Calculated properties

formula & space group & system & functional & remark & result & lab value \\
\hline
M'-YTaO4 & P2/c & (010) surface, 5.5 Å film & PBEsol & - & conduction band minimum below the vacuum level 3.1 eV & - \\
triclinic SSb$_8$Se$_5$Te$_6$ & P1 & - & PBE+D3(BJ) & - & avg. distance from Se to its 3 NNs 2.821 Å & - \\
orthorhombic Mo$_2$W$_5$ & Fmmm & (100) facet, d$_{slab}$ = 6.4 Å & PBE & - & mean distance to the closest neighbouring atom 2.552 Å; slab thickness d between the centres of the outermost atoms 4.572 Å; minimum distance between any two atoms 2.512 Å & - \\
trigonal Al$_2$Ga$_4$N$_3$P$_3$ & P3m1 & S at the P position (site 1 of 3), 1/9 substitution & r²SCAN & doubtful & total magnetization of the cell 0.001 Bohr magnetons; largest atomic spin magnetic moment 0.000 Bohr magnetons & - \\
rhombohedral FeNi & R$\bar{3}$m & - & PBE & - & net spin moment 1.6 μB/atom & Fe0.5Ni0.5 (alloy, Fm-3m): saturation moment per atom = 1.65 μB (magnetisation) \\
Te3MoO12 & P4/mmm & - & PBEsol & - & volume per atom 14 Å³/atom & - \\
Fe4CoPt2Ni & Cm & - & PET-OMat-S (machine-learned potential) & - & E$_{form}$ -0.1 eV per atom & - \\
monoclinic Hf$_2$S$_4$Se$_2$Zr & C2/m & As at the Se position, dopant: As, 16.7% & LDA & - & calculated widest DOS gap near the Fermi level E$_F$ 0.285 eV; calculated E$_{LUMO}$ − E$_{HOMO}$ 0.000 eV & - \\
trigonal Bi$_2$MnV & P$\bar{3}$m1 & (11$\bar{2}$0) facet, d$_{slab}$ = 4.2 Å & PBE & - & surface energy per unit area 0.5 J/m2 & - \\
BaSrHf2O6 & Imm2 & - & PBE & - & E$_{form}$ -3.3 eV per atom & - \\
ordered chalcopyrite P$_2$SnZn & - & (110) facet, d$_{slab}$ = 8.0 Å & PET-OMAD-S (machine-learned potential) & - & surface energy per unit area 0.8 J/m2 & - \\
rock-salt PbSe & Fm-3m & (001) surface, 9.2 Å film & LDA & - & ionization potential 4.7 eV & - \\
orthorhombic Ge$_2$N$_2$O & Cmc2$_1$ & (010) facet, d$_{slab}$ = 5.8 Å & PBE & - & mean distance to the closest neighbouring atom 1.774 Å; slab thickness d between the centres of the outermost atoms 4.382 Å; minimum distance between any two atoms 1.739 Å & - \\
tetragonal Ru$_2$TaTi & P4/mmm & (110) facet, d$_{slab}$ = 8.7 Å & PBEsol & - & mean distance to the closest neighbouring atom 2.603 Å; slab thickness d between the centres of the outermost atoms 6.688 Å; minimum distance between any two atoms 2.528 Å & - \\
trigonal Nb$_3$S$_4$Se$_4$Ta & P3m1 & N at the S position (site 1 of 4), dopant: N, 25% & LDA & - & electronic density of states near the Fermi level (within about 0.4 eV) 0.571 states/eV per atom & - \\
monoclinic ordered Hf$_{0.5}$Ti$_{0.5}$O$_2$ & P2/c & (001) facet, d$_{slab}$ = 10.2 Å & r²SCAN & - & calculated energy gap 3.2 eV & Hf0.5Ti0.5O2 (orthorhombic, Pbcn): optical gap = 3.42 eV (film, as deposited, indirect allowed transition, XPS Hf:Ti 0.48:0.52, optical absorption) \\